DFT results

Compound & Space group & measured & Functional & Volume [Å³ per atom] \\
\hline
CrB$_{2}$ & I4$_{1}$/amd & CrB2 (P6/mmm): volume = 7.82 Å³/atom (diffraction) & DFT-r2SCAN & 8 \\
Al$_{2}$Cd$_{2}$Te$_{5}$ & C2 & - & r2SCAN+rVV10 & 33 \\
InTaZr$_{2}$C$_{2}$ & P6$_{3}$/mmc & - & DFT-r2SCAN & 16 \\
WHgSe$_{2}$ & P$\bar{6}$m2 & - & r2SCAN+rVV10 & 23 \\